Simulation summary

vdW-DF-C09 run on carbon (C) (R-3m, rhombohedral), +1.2% strain applied along the [0001] axis finished: V/N = 8.8 Å^3/atom [expt.: unstrained C (Fd-3m): volume 5.67 Å³/atom (diffraction)]
BLYP run on RbKI2O6 (Pm, monoclinic) finished: V/N = 20.8 Å^3/atom
PET-MAD-S 1.6 (machine-learned potential) run on Nb2Ta2CN (P-3m1, trigonal) finished: V/N = 13.8 Å^3/atom
HSE06 run on lanthanum dititanate (La2Ti2O7) (C2/m, monoclinic) finished: V/N = 16.5 Å^3/atom [expt.: La2Ti2O7 (P21): volume 12.65 Å³/atom (diffraction)]
LDA run on ordered Ba0.5Sr0.5O2 (Cmmm, orthorhombic), +1% (100) biaxial strain finished: V/N = 14.5 Å^3/atom
PBEsol run on Ga3In3Sc4La2 (I4/mmm, tetragonal) finished: V/N = 22.3 Å^3/atom
r²SCAN run on ordered Ba0.25Ca0.75Sn2 (R32, rhombohedral) finished: V/N = 33.5 Å^3/atom
r2SCAN+rVV10 run on Al2GaScN4 (P-42m, tetragonal), +0.5% (001) biaxial strain finished: V/N = 11.6 Å^3/atom